Computed values

Formula	Space group	System	Functional	Result	experiment
WOBrF	Immm, No. 71	-	r2SCAN+rVV10	volume 17 Å³/atom	-
intermetallic Na2Li3Hg2Bi5	I4mm, No. 107	-	r2SCAN+rVV10	share of sunlight that a flat surface absorbs 23 %; plasmonic quality −ε1/ε2 at 633 nm 2.07; reflectance at 633 nm 72 %; transmittance of daylight through a film 10 nm thick 47 %; contrast of the reflectance between polarisations at 633 nm 58 points	-
intermetallic SrHgSn	P63mc, No. 186	-	phonons alone in PBEsol, at 300 K	mean free path of electrons at 300 K 19.3 nm	-
strontium arsenide (SrAs)	P63/mmc, No. 194	-	r2SCAN+rVV10	formation energy -1.2 eV/atom	-
Cd3SbI3	Pm, No. 6	-	r2SCAN+rVV10	density-of-states mass of the electrons 0.19 mₑ; electron mass in the lightest direction 0.17 mₑ; electron mass in the heaviest direction 0.24 mₑ; electrons' distance to the next band at their edge 0.58 eV; density-of-states mass of the holes 0.76 mₑ; hole mass in the lightest direction 0.13 mₑ	-
lithium iridium aluminum silicide (Li5Ir2AlSi2)	R-3m, No. 166	element: Al	r2SCAN, with a core hole	mean Al 2p3/2 binding energy with a core hole 73.00 eV; range of the Al 2p3/2 binding energies over the sites 0.00 eV	-
nickel cadmium indium sulfide (Ni3CdInS2)	R-3m, No. 166	-	phonons alone in r2SCAN, at 300 K	mean free path of electrons at 300 K in r2SCAN 11.6 nm	-
sodium cadmium antimonide (NaCdSb)	Pnma, No. 62	-	r2SCAN+rVV10 with independent particles and HSE06's gap	electronic permittivity by independent particles 13.09; spread of the onset of absorption between polarisations 0.11 eV; limiting solar efficiency of a film 500 nm thick 16.8 %; absorption coefficient at 589 nm 17.53 per μm	-
Sr2GeO4	Fddd, No. 70	-	r²SCAN	mean electron effective mass 0.42 m_e	-
gold gallium phosphide (AuGaP4)	C2221, No. 20	-	HSE06 with spin-orbit coupling	valley splitting of the valence edge in HSE06 0.000 meV; excess of the least direct gap over the band gap with spin-orbit coupling in HSE06 0.38 eV	-
AgI-IV	-	-	r2SCAN+rVV10	density 6.27 g/cm³; energy above competing phases -94 meV/atom; cohesive energy 2.58 eV/atom	AgI (phase not stated): cohesive energy 109 kcal/mol; AgI (β): density 5.67 g/cm³ (β form or βγ mixture at ordinary temperature)
tetragonal double perovskite WCaSr2O6	-	-	HSE	computed band gap 4.6 eV	WCaSr2O6 (double perovskite, P21/c): band gap 3.51 eV (powder, optical gap quoted from earlier work)
Al3Cu2Si3P8	P-4, No. 81	-	r²SCAN	volume 19 Å³/atom	-
iron selenide (Fe2Se3)	Cc, No. 9	-	r²SCAN	net magnetic moment 0.0 μB/atom	-
BaTeS2	P-421m, No. 113	-	a fit to the RPA's screening (on r2SCAN's bands)	inverse range of the screening 1.25 Å⁻¹	-
PbSn2Cl6	P212121	-	HSE	computed band gap 4.0 eV	-
intermetallic LaMg2Zn2	I4/mmm, No. 139	-	GGA-PBEsol	volume 22 Å³/atom	-
trirutile-type MoLi2F6	-	-	r2SCAN+U	volume 11 Å³/atom	volume 11.21 Å³/atom (diffraction)
cesium thallium fluoride (CsTlF4)	P4/mmm, No. 123	-	HSE	computed least direct gap 5.41 eV	-
Ti5GaSb2	I4/mcm	-	a learned potential, Reuss's bound at 300 K, on a structure that the potential relaxed and DFT didn't	Reuss bulk modulus at 300 K by a learned potential 116.6 GPa	-
thallium gallium telluride (Tl2Ga2Te3)	R-3m, No. 166	-	the learned potential PET-MAD, at its own relaxed structure and not DFT's	volume in a learned potential, at its own relaxed structure 34.47 Å³ per atom; formation energy in a learned potential, at its own relaxed structures -0.373 eV per atom; energy above rivals in a learned potential, at its own relaxed structures 58 meV per atom	-
tetragonal Mo5Si3	I4/mcm	-	r²SCAN	share of sunlight that a flat surface absorbs 38 %; plasmonic quality −ε1/ε2 at 633 nm 0.00; reflectance at 633 nm 55 %; contrast of the reflectance between polarisations at 633 nm 5 points; ratio of the second-greatest to the greatest of the three principal plasma energies 1	-
delafossite CuYO2	R-3m, No. 166	-	HSE	computed band gap 3.9 eV	CuYO2 (phase not stated): optical gap 3.5 eV
Sr2RhTaO6	P21/c	-	r2SCAN, of the electrons alone, at long wavelengths	refractive index 2.385; birefringence 0.007	-